Simulation summary

* BaNb2Co2As4 [P-6m2, hexagonal]: r²SCAN cell volume per atom 21.0 Å³ per atom
* AcTlPo2 [R-3m, rhombohedral]: HSE theoretical band gap 1.53 eV
* InGaS3 [Cmc21]: HSE theoretical band gap 2.76 eV [experiment: InGaS3 (P61): band gap 2.73 eV (imaging spectroscopic ellipsometry)]
* Fe2In2Th4AsPO10 [P4mm, tetragonal]: r²SCAN magnetic moment per atom 0.00 μB/atom
* FeCo2 [I4/mmm]: r2SCAN with spin-orbit coupling in second variation μ_orb of the most magnetic atom (r2SCAN) 0.044 Bohr magnetons
* MnTiTe2 [Pnnm, orthorhombic]: r2SCAN+rVV10 E_f -0.67 eV per atom
* Tc5RuSb [P21/m]: r²SCAN E_f 0.00 eV per atom
* NaSb [P21/c, monoclinic]: r2SCAN+rVV10 magnetic moment per atom 0.00 μB/atom